## Nb2NiIr5 (Amm2)
DFT-r2SCAN results
mean atomic volume: 14.5 A^3/atom

## Rb2PbI2Br2 (I4/mmm)
r2SCAN+rVV10 results
mean atomic volume: 44.4 A^3/atom

## MgZn2WO6 (R3)
DFT-r2SCAN results
mean atomic volume: 10.6 A^3/atom

## K2ZrI2Br4 (C2/m)
r2SCAN+rVV10 results
mean atomic volume: 35.3 A^3/atom

## C12H8IN3 (P-1)
r2SCAN+rVV10 results
mean atomic volume: 10.9 A^3/atom
observed: volume 11.20 Å³/atom (123 K, diffraction)

## CaYZnAl (F-43m)
DFT-r2SCAN results
mean atomic volume: 24.0 A^3/atom

## Ba2La4Bi3N2 (I4/mmm)
r2SCAN+rVV10 results
mean atomic volume: 31.8 A^3/atom

## NpBi (Fm-3m)
r2SCAN+rVV10 results
mean atomic volume: 33.5 A^3/atom